Al2SrSi2 (P-3m1) (uniaxial [0001] strain of +2%, laterally clamped) was studied in CHGNet 0.3.0 (machine-learned potential) (remark: without LO-TO splitting), where its highest zone-center phonon equals 203 cm⁻¹.

Ti2PbSrS6 (P4/mmm) was studied in GGA-PBEsol, where its lattice constant a equals 4.706 Å, its lattice constant c equals 9.425 Å, its density equals 4.638 g/cm³ and its mean distance to the nearest neighbour equals 2.547 Å.

Measurements on AlN (P63mc) find a volume of 10.43 Å³/atom (diffraction). Within CHGNet 0.3.0 (machine-learned potential), 2H-aluminum nitride is found to have a volume of 10.6 Å³ per atom.

MoVS4 (C2/m) was studied in r2SCAN meta-GGA, where its density of states within about 0.2 eV of the Fermi level equals 0.546 states/eV per atom.